Calculations on As1 Hf1 P1 Ta1 [P6₃mc] with PET-OMat-S (machine-learned potential) yield an enthalpy of formation of -0.84 eV per atom.
Calculations on Zn2GeO4 [Imma] with GGA-PBEsol yield a cell volume per atom of 10.5 Å³/atom. Experimentally, Zn2GeO4 (R-3) has a volume of 13.41 Å³/atom (diffraction).
Calculations on Hf1 Se1 [P6₃/mmc] with GGA-PBEsol (remark: doubtful) yield an electron-phonon coupling strength λ of 0.253.
With r²SCAN+D3(BJ), we obtain for F1 H3 K4 [I4/mmm] (pressurized to 1.5 GPa) an ε_s of 5.8.